CsS₂Sb (R3m) was studied in r2SCAN, where its volume equals 29.4 Å3/atom. As measured, CsS2Sb (P21/c) has a volume of 32.64 Å³/atom (diffraction).
Within PET-OMat-S (machine-learned potential), ordered CaZn₀.₅Cd₀.₅P (Cm) (1/1 superlattice) is found to have a volume of 23.1 Å3/atom.
ordered Ga₀.₅Al₀.₂₅In₀.₂₅O (R3̄m) (1/1 superlattice) was studied in PBEsol, where its formation energy equals -1.64 eV atom⁻¹.
Within PET-MAD-S 1.6 (machine-learned potential), As₂LaTe₂Y (P2₁/m) (2/2 superlattice) is found to have a formation energy of -1.42 eV atom⁻¹.
Within PET-MAD-S 1.6 (machine-learned potential), MoWCr4 (F-43m) (1 + 1 superlattice) is found to have a volume of 12.8 Å3/atom.
Within LAK, A15 GeMo₃ is found to have a formation energy of -0.13 eV atom⁻¹. Experimentally, GeMo3 (Pm-3n) has a formation enthalpy of -21 kJ/mol.
Pb3SnSe2Te2 (Cm) was studied in MACE-MPA-0 (machine-learned potential), where its formation energy equals -0.46 eV atom⁻¹.
CoFe₃NiPd (Pm) was studied in PET-OMat-S (machine-learned potential), where its formation energy equals 0.01 eV atom⁻¹.
Within PBEsol, CuLiRu₂Sc₄ (P4/nmm) (2/2 superlattice) is found to have an elastic Debye temperature θ_D of 347.7 K.
Within r2SCAN, PbSeS (P4/mbm) (1 + 1 superlattice) is found to have a volume of 25.6 Å3/atom.
MgPb2SnSe2S2 (P21/m) (2 + 2 superlattice) was studied in HSE06, where its mean nearest-neighbour (NN) distance of selenium for a coordination number of 6 equals 2.984 Å and its mean nearest-neighbour (NN) distance of sulfur for a coordination number of 6 equals 2.902 Å.
CoNiSn (Cmcm) was studied in r2SCAN, where its spin polarization P close to the Fermi level equals -36.37 % and its highest spin magnetic moment among all atomic sites equals 1.498 μ_B.
Al₂CrGa₂Ti₄W (Pm) (4/4 superlattice) was studied in LDA (remark: doubtful: differences from other cells or methods may come from unequal k-meshes, smearings or other settings), where its highest spin magnetic moment among all atomic sites equals 2.632 μ_B.
Within TPSS, Li2Lu2Pd2SiGe (R3m) (2 + 2 superlattice) is found to have an electron effective mass of 0.35 m_e.
Ge₂NdPt₂ (I4/mmm) was studied in PBEsol, where its volume equals 18.7 Å3/atom.
La2Lu2Si2O (I4/mmm) was studied in LDA, where its density of states within about 0.4 eV of the Fermi energy equals 0.755 states/eV per atom.
rock salt OSr (Fm3̄m) was studied in AM05, where its electron effective mass equals 0.51 m_e. In experiments on it, the electron mass is 0.77 m_e (polaron, Hall mobility).
Within rev-vdW-DF2, PbSSeSn (Cm) is found to have a formation energy of -0.54 eV atom⁻¹.
CaLaCuSe3 (P21/m) was studied in PET-OMat-S (machine-learned potential), where its volume equals 26.3 Å3/atom.
AlMo₄N₂Ru (P6̄m2) (2/2 superlattice) was studied in SCAN, where its density of states within about 0.4 eV of the Fermi energy equals 0.631 states/eV per atom.
GeMg₂O₆Ti (C2/m) (1/1 superlattice) was studied in r2SCAN, where its hole effective mass (harmonic mean over directions) equals 1.013 m_e.
Within MACE-MPA-0 (machine-learned potential), BaCaMgSr (P4mm) (1/1 superlattice) is found to have a volume of 44.6 Å3/atom.
L1₂-ordered AgPt₃ was studied in WC, where its computed electronic band gap equals 0.00 eV.
CuInSeS (P-4) (2 + 2 superlattice) was studied in SevenNet-0 (machine-learned potential), where its Voigt–Reuss–Hill shear modulus equals 16.45 GPa, its E_VRH equals 44.71 GPa, its Hill-averaged Poisson ratio equals 0.359, its v_L (polycrystal) equals 3.823 km/s, its shear sound speed (polycrystalline) equals 1.792 km/s and its elastic Debye temperature θ_D equals 209.8 K.